Calculated properties

tetragonal ordered In$_{0.2}$Al$_{0.8}$N(100) surface (space group I$\bar{4}$), 7.1 Å film by DFT (PBEsol) -> calculated smallest direct gap 0.637 eV; vs expt.: In0.2Al0.8N (alloy, P63mc): band gap = 4.24 eV (film, along c, 300 K, spectroscopic ellipsometry)